DFT results

PBEsol gives CoPtZnO<sub>4</sub> in Imma a formation enthalpy of -0.89 eV/atom.
r²SCAN gives LaTeO in Cmce a reflectivity R(λ = 589 nm) of 37.11 %, a n(193 nm) of 1.953 and an extinction coefficient κ (λ = 193 nm) of 1.738.
AM05 gives Ta<sub>4</sub>NbFe in C2/m an electronic density of states near the Fermi level (within about 0.2 eV) of 0.775 states/eV per atom, a degree of spin polarisation around E<sub>F</sub> of -0.17 % and a highest spin moment of any atom of 0.354 Bohr magnetons.
PBEsol gives Ti4VSe8 in C2/m a formation enthalpy of -1.14 eV/atom.
Experimentally, LaCoO3 (phase not stated) has a saturation moment per atom of 0.14 μB (epitaxial film under tensile strain). WC predicts that LaCoO<sub>3</sub> in Imma (external pressure of 3 GPa) has a magnetic moment of 0.24 Bohr magnetons per atom.
r²SCAN gives Ir<sub>3</sub>CuAl<sub>4</sub> in I4/mmm (ordered I4/mmm structure with 50% unlike-atom pairs) a formation enthalpy of -0.87 eV/atom.
In the lab, LiTaO3 (R3c) shows a volume of 10.56 Å³/atom (diffraction). r²SCAN predicts that ferroelectric LiTaO<sub>3</sub> in R3c has a cell volume per atom of 10.5 Å³ per atom.
PBEsol gives W<sub>5</sub>Ta<sub>4</sub>Co in P4/mmm (at the lattice parameters of Nb<sub>5</sub>Ta<sub>4</sub>Co) a mean distance to the closest neighbouring atom of 2.776 angstrom and a d<sub>avg</sub> (W site to first-shell neighbours) of 2.797 angstrom.
r²SCAN predicts that Sr2MgAl3 in Cm has a theoretical band gap of 0.00 eV.
MACE-MPA-0 (machine-learned potential) predicts that Fe<sub>2</sub>Pd<sub>5</sub> in Immm has a bulk modulus K of 165 GPa.
In the lab, BaTiO3 (tetragonal, P4mm) shows a band gap of 3.2 eV (approximate). DD-RSH-CAM predicts that orthorhombic BaTiO<sub>3</sub> has a theoretical band gap of 5.04 eV.
PBEsol predicts that Li<sub>2</sub>BeSn in F-43m has a lowest zone-center optical phonon frequency (negative if imaginary) of 262.2 cm-1.
rev-vdW-DF2 gives MgGeO<sub>2</sub> in Cm (remark: doubtful: it relaxed to a cell whose proportions differ from the given one's by over 8%) a formation enthalpy of -1.96 eV/atom.
In the lab, CH4N2O (P-421m) at ambient pressure shows an optical gap of 6.18 eV (optical data). HSE06+D3 gives urea (CH4N2O) in P-421m (at 2 GPa) a theoretical direct band gap of 6.841 eV and a harmonic average of the effective mass of holes over crystal directions of 4.487 m_0.
r²SCAN gives Pb<sub>2</sub>GeO<sub>4</sub> in I4/mmm a theoretical direct band gap of 2.778 eV.
PBE0+SOC predicts that Cs<sub>2</sub>UO<sub>4</sub> in I4/mmm has a theoretical direct band gap of 4.250 eV.
When BaO (NaCl type, Fm-3m) at ambient pressure is measured, the smallest direct gap is 3.98 eV (single crystal, 2 K, direct gap at X point). HSE06 predicts that NiAs-type BaO in P63/mmc (at 16 GPa) has a theoretical direct band gap of 3.704 eV.
PBEsol gives Zn2Al2N2SO in Pm (remark: without LO-TO splitting) a maximum zone-center phonon frequency (no LO-TO splitting) of 744 cm-1.
rev-vdW-DF2 predicts that WSn<sub>3</sub>Se<sub>8</sub> in P2/m has a ⟨d<sub>NN</sub>⟩ (W site, 6-fold coordination) of 2.569 angstrom.
Experiment gives unstrained Cs2PtCl6 (Fm-3m) an optical gap of 2.16 eV (powder). DSH predicts that vacancy-ordered double perovskite cesium hexachloroplatinate in Fm-3m, #225 (-0.8% uniaxial strain along [110]) has a theoretical band gap of 5.09 eV.
optB88-vdW predicts that Hf<sub>3</sub>ZrPd<sub>4</sub>Ge<sub>4</sub> in Pm has a cell volume per atom of 17.3 Å³ per atom.
N12 predicts that MgPb3SnTe5 in R3m has a cell volume per atom of 31.8 Å³ per atom.
HISS+SOC predicts that CuWS<sub>4</sub> in P2/c (external pressure of 2 GPa) has a cell volume per atom of 18.4 Å³ per atom.
LDA gives ordered In<sub>0.2</sub>Ga<sub>0.8</sub>As in Cm (remark: doubtful: it includes the strain energy of another functional's geometry) a formation enthalpy of -0.30 eV/atom.